{"formula": "LaBrI2", "sg": "Cmcm", "case": "+1.5% biaxial strain in the (010) plane", "xc": "r2SCAN+D3(BJ)", "remark": "without LO-TO splitting", "highest zone-center phonon frequency [cm⁻¹]": 159}
{"formula": "MgCa2AsSb", "sg": "Cmc21", "case": "at 2 GPa", "xc": "TASK", "calculated smallest direct gap [eV]": 2.115}
{"formula": "Si7C", "sg": "Pmm2", "case": "+2.4% uniaxial strain along [010]", "xc": "SCAN", "volume [Å³ per atom]": 17}
{"formula": "A15 Ta3Ge", "xc": "GGA-PBEsol", "lowest optical phonon at the zone centre (negative if imaginary) [cm⁻¹]": 33.86}
{"formula": "Sr2Sb2O2S3", "sg": "C2/m", "case": "+2.4% biaxial strain in the (001) plane", "experiment": "unstrained Sr2Sb2O2S3 (P21/c): band gap 2.44 eV (powder, diffuse reflectance)", "xc": "DD-RSH-CAM", "calculated smallest direct gap [eV]": 1.770}
{"formula": "Mg2Hg3Zn3S8", "sg": "P3m1", "xc": "GGA-PBEsol", "elastic constant C13 [GPa]": 46.13, "elastic constant C33 [GPa]": 115.4, "elastic constant C44 [GPa]": 16.61, "Poisson's ratio (Hill average)": 0.358, "longitudinal speed of sound in a polycrystal [km/s]": 4.201, "transverse speed of sound in a polycrystal [km/s]": 1.974}
{"formula": "In2CdBa2O6", "sg": "C2/m", "xc": "GGA-PBEsol", "remark": "doubtful", "mean electronic relative permittivity": 5.159, "long-wavelength refractive index (mean over directions)": 2.271}
{"formula": "RbSnAlF6", "sg": "P1", "xc": "PET-MAD-S 1.6+D3(BJ) (machine-learned potential)", "remark": "doubtful", "lowest optical phonon at the zone centre (negative if imaginary) [cm⁻¹]": 28.87}
{"formula": "dititanium carbide", "sg": "P42/mnm", "case": "on the lattice of Zr2C", "xc": "HSE", "calculated band gap [eV]": 0.0}
{"formula": "Mg5Sr", "sg": "P6/mmm", "xc": "GGA-PBEsol", "remark": "without LO-TO splitting", "highest zone-center phonon frequency [cm⁻¹]": 285}
{"formula": "Rb2HgSe2", "sg": "I4/mmm", "xc": "r²SCAN", "volume [Å³ per atom]": 42}
{"formula": "Y2Mg", "sg": "P4/mmm", "xc": "GGA-PBEsol", "calculated band gap [eV]": 0.0}